MACE-MPA-0 (machine-learned potential) run on RuZrMo4N6 (ruthenium zirconium molybdenum nitride) (P3m1) finished: atomic volume = 10.3 Å³ per atom
PBEsol run on TiSiC2 (P3m1) finished: atomic volume = 11.6 Å³ per atom
PBE+SOC run on SrTiO3 (strontium titanium oxide) (P4mm) finished: atomic volume = 12.3 Å³ per atom [measured: SrTiO3 (Pm-3m): volume 11.85 Å³/atom (diffraction)]
PBE run on Al4SbAs3 (P-43m) (remark: doubtful) finished: atomic volume = 25.1 Å³ per atom
SevenNet-l3i5+D3(BJ) (machine-learned potential) run on Li2SnN2 (lithium tin nitride) (P-3m1) finished: atomic volume = 10.0 Å³ per atom
r2SCAN run on ScAsO4 (I-4) finished: atomic volume = 22.5 Å³ per atom
PBEsol run on TiTa2NbO8 (titanium tantalum niobium oxide) (Cmmm) finished: atomic volume = 11.4 Å³ per atom
GFN1-xTB (tight binding) run on hcp Pt (remark: doubtful: it relaxed to a cell whose proportions differ from the given one's by over 8%) finished: atomic volume = 17.7 Å³ per atom [measured: Pt (Fm-3m): volume 15.09 Å³/atom (diffraction)]